Calculated properties

GFN1-xTB (tight binding) gives wurtzite GaAs [P6₃mc, no. 186] a volume per atom of 24 Å^3/atom. Measurements on GaAs (F-43m) find a volume of 22.59 Å³/atom (diffraction). HSE06 hybrid DFT gives hexagonal ZrNb₅N₆ [P6̄m2, no. 187] a calculated band-gap energy of 0.0 eV. DFT (PBEsol) gives orthorhombic ReNi₂ [Cmcm, no. 63] an elastic Debye temperature θ_D of 420.7 K. MS-B86bl gives tetragonal SrFeCoSi₂ [I4̄m2, no. 119] a heat of formation of -0.3 eV atom⁻¹. HSE06 hybrid DFT gives orthorhombic La₃AsS₂ [Immm, no. 71] an elastic Debye temperature θ_D of 312.3 K. r²SCAN+D3(BJ)-ATM predicts that monoclinic ScTaO₄ [C2/c, no. 15] (remark: doubtful: it includes the strain energy of another functional's geometry) has a heat of formation of -3.5 eV atom⁻¹. PBEsol+SOC predicts that InAl3Bi4 [P3m1] has a lowest Γ-point phonon frequency excluding acoustic modes (imaginary reported as negative) of 20.83 cm^-1. r2SCAN meta-GGA gives tetragonal TiTaCo₂Ge₂ [P4mm, no. 99] (with the lattice vectors of TiTaV₂Ge₂) a lowest Γ-point phonon frequency excluding acoustic modes (imaginary reported as negative) of 95.40 cm^-1.